Calculated properties

DFT (r2SCAN) predicts that thallium antimony sulfide (TlSbS2) (#15) has a heat of formation of -0.40 eV atom⁻¹.

DFT (r2SCAN) gives CdTeO3 (Pbca) a bulk elastic modulus of 62 GPa.

r2SCAN+rVV10 gives Hf5Se8 (C2/m) a mean atomic volume of 23.1 Å³/atom.

Meep, on r2SCAN+rVV10 with the gap of HSE06 gives RbInTe2 (#140) an extinction ratio of the wire grid at 248 nm of 39.4 dB and a transmission of the wire grid at 248 nm of 42 %.

DFT (LDA) gives Al2B (#164) a modulus of rigidity (G) of 63 GPa and an elastic modulus of 159 GPa.

DFT (r2SCAN) gives AgInSi2AsP3 (#1) a mean atomic volume of 21.4 Å³/atom.

r2SCAN+U predicts that Tb2CrTaO7 (#91) has a volumetric mass density of 8.25 g/cm^3 and an energy relative to the most stable decomposition products of 29 meV atom⁻¹.

Meep, on r2SCAN with the gap of HSE06 predicts that CaNb2O4 (#57) has an extinction ratio of the wire grid at 193 nm of 8.2 dB and a transmission of the wire grid at 193 nm of 25 %.

DFT (r2SCAN) predicts that Ni2OsIr2 (#12) has an energy width of the hyperbolic regime of 0.00 eV, a CIELAB chroma C*_ab of 2, a L* of 88, a CIE a* of -2, a colour coordinate b* of 0.0 and a minimum ħω_p over polarizations of 3.61 eV.

MPB, on r2SCAN with the gap of HSE06 gives Be2Ga6Sn3B2O20 (#2) a shortest wavelength with anomalous dispersion in a waveguide of 576 nm.

Boltzmann equation in r2SCAN gives LaMoBO6 (#4) a coherence fraction κ_C/(κ_P + κ_C) at 300 K from r2SCAN BTE calculations of 30.41 % and a mean fractional phonon linewidth at T = 300 K from r²SCAN Boltzmann transport calculations of 3.59 %.

r2SCAN+rVV10 gives TiSnS4 (#164) a volumetric mass density of 3.83 g/cm^3, an energy relative to the most stable decomposition products of 29 meV atom⁻¹ and a cohesion energy of 4.44 eV atom⁻¹.

r2SCAN+rVV10 gives PbPoTe (#69) a volumetric mass density of 8.78 g/cm^3, an energy relative to the most stable decomposition products of 119 meV atom⁻¹, a cohesion energy of 2.90 eV atom⁻¹ and a Fermi-level density of states of 0.10 per eV per atom.

linear response in r2SCAN predicts that Li2Pd2H3 (#123) (spin-orbit: if heavy) has an electron-phonon coupling strength of 0.64.

at 0 K, r2SCAN predicts that Y4Al4O11 (#1) has a maximum clamped Pockels coefficient r^S of 2.36 pm/V, a maximum clamped n³r/ε (ε along the applied field) of 1.24 pm/V and a clamped (n³r)_max of 21.9 pm/V.

r2SCAN, from the Fermi surface predicts that Ta2OF4 (#229) has an average unscreened plasma frequency of 1.98 eV.

HSE06+D3 gives ZnGa2SiSb4 (#121) a calculated minimum direct band gap of 1.29 eV, a calculated fundamental gap including spin–orbit effects of 0.87 eV, a volumetric mass density of 5.54 g/cm^3 and an energy relative to the most stable decomposition products of 32 meV atom⁻¹.

r2SCAN+rVV10, with HSE06's ε∞ predicts that BeFeF4 (#63) has a top of the phonon spectrum at Γ with the LO–TO correction applied of 922 1/cm and a summed width of the hyperbolic frequency windows of 301 1/cm.

Boltzmann equation in r2SCAN predicts that BaLa4Si3O13 (#174) has a coherence fraction κ_C/(κ_P + κ_C) at 300 K from r2SCAN BTE calculations of 24.09 %, a max-to-min anisotropy ratio of the phonon thermal conductivity at 300 K from r²SCAN BTE calculations of 1.18, a lowest principal lattice thermal conductivity at 300 K from the phonon Boltzmann equation with r2SCAN force constants of 1.83 W/m-K, a mode-averaged phonon linewidth normalized by frequency at 300 K with the r2SCAN meta-GGA of 3.4 % and a κ_l,avg at T = 300 K (r²SCAN) of 2.05 W/m-K.

r2SCAN+rVV10 predicts that PbBi2Te4 (#166) (temperature: 300) has a 4-phonon to total scattering rate ratio for heat-carrying modes (phonon BTE, r2SCAN, 300 K) of 8.9 % and a cutoff MFP giving half of the total lattice thermal conductivity at 300 K by the BTE with the r2SCAN meta-GGA of 31.2 nm.

DFT (r2SCAN) predicts that the (102) ζ-Fe2N-type divanadium carbide surface has a WF of 4.72 eV.

Boltzmann equation in r2SCAN gives CuZn2GaTe4 (I-4) (temperature: 300) a κ_l,avg at T = 300 K (r²SCAN) of 12.1 W/m-K, a lowest principal lattice thermal conductivity at 300 K from the phonon Boltzmann equation with r2SCAN force constants of 11.15 W/m-K, a max-to-min anisotropy ratio of the phonon thermal conductivity at 300 K from r²SCAN BTE calculations of 1.12, a mean fractional phonon linewidth at T = 300 K from r²SCAN Boltzmann transport calculations of 0.92 % and a coherence fraction κ_C/(κ_P + κ_C) at 300 K from r2SCAN BTE calculations of 0.96 %.

r2SCAN+rVV10 predicts that the (01-12) LaMg2Bi2 surface (#164) has a WF of 3.63 eV.

HSE06 with independent particles, at 589 nm predicts that Pb4La2O7 (P-1) (wavelength: 589) has a refractive index n at 589 nm from the HSE06 band structure (below the direct band gap) of 2.17 and a Δn at 589 nm (HSE06 bands, for hν < direct E_g) of 0.092.

As measured, Sc6OsTe2 (P-62m) has a volume of 21.63 Å³/atom (diffraction). r2SCAN+rVV10 gives Sc6OsTe2 (#189) a mean atomic volume of 21.9 Å³/atom.

r2SCAN, from the optical spectrum predicts that KPo4Te3 (Pm-3m) has a Drude plasma frequency of 8.75 eV.

DFT (r2SCAN) gives Li2PdH3 (#71) a heat of formation of -0.40 eV atom⁻¹.

DFT (r2SCAN) predicts that the (101) surface of Fe2CoNi5 (I4/mmm) has a surface energy γ of 2.34 J/m2.

r2SCAN, from the optical spectrum predicts that La2YO4 (#227) has a Drude plasma frequency of 1.70 eV.

Meep, on r2SCAN gives Sr2Pd9Sb3 (#15) an extinction ratio of the wire grid at 365 nm of 19.8 dB and a transmission of the wire grid at 365 nm of 63 %.

DFT (r2SCAN) predicts that Fe3Co2Ir3 (#166) has a modulus of rigidity (G) of 108 GPa and an elastic modulus of 281 GPa.

When MoN (P63mc) is measured, the volume is 10.01 Å³/atom (diffraction). DFT (PBEsol) predicts that WC-type molybdenum mononitride has a mean atomic volume of 9.9 Å³/atom.